First-principles data

Compound, Symmetry, System, Method, Remark, V/N [Å³/atom], measured
thortveitite-type scandium pyrogermanate, -, (100) plane strained biaxially by +0.75%, HSE06, -, 12.5, -
rhombohedral Hg2S2Se3Zn3, "R3m, rhombohedral", -, PBE0, -, 24.2, -
CoPd, P4/mmm, -, r²SCAN, -, 13.1, -
trigonal AlN3PSb3, "P3m1, trigonal", -, GGA-PBEsol, doubtful: two programs disagree under PBEsol, 19.3, -
rhombohedral AgCl6Cu, "R-3, rhombohedral", -, r²SCAN, -, 22.5, -
LiScIrP, F-43m, -, MS2, -, 13.9, -
monoclinic CHf2Zr, "C2/m, monoclinic", -, HISS, -, 18.6, -
TiGeN2O, Cc, -, SevenNet-0 (machine-learned potential), -, 15.8, -
rhombohedral Br6K2LaRb, "R3, rhombohedral", -, GGA-PBEsol, -, 40.5, -
tetragonal AgCuHgSnTe4, "I-4, tetragonal", at p = 4 GPa, r²SCAN, -, 29.8, -
monoclinic S3Sn2Te, "C2/m, monoclinic", -, LDA, -, 24.8, -
cubic C3PZr4, "Pm-3m, cubic", -, r²SCAN, -, 14.5, -
Ta4CoSi, I422, -, r²SCAN, -, 15.7, -
cubic Fr2I6InLu, "Fm-3m, cubic", -, SOGGA11, -, 64.4, -
rhombohedral cadmium thioaluminate, "R-3m, rhombohedral", -, MACE-MPA-0+D3(BJ) (machine-learned potential), -, 21.7, CdAl2S4 (I-4): volume 22.82 Å³/atom (diffraction)
triclinic Ga3S2SeTe3Tl3, "P1, triclinic", at p = 1 GPa, PET-OMAD-S+D3(BJ) (machine-learned potential), -, 23.4, -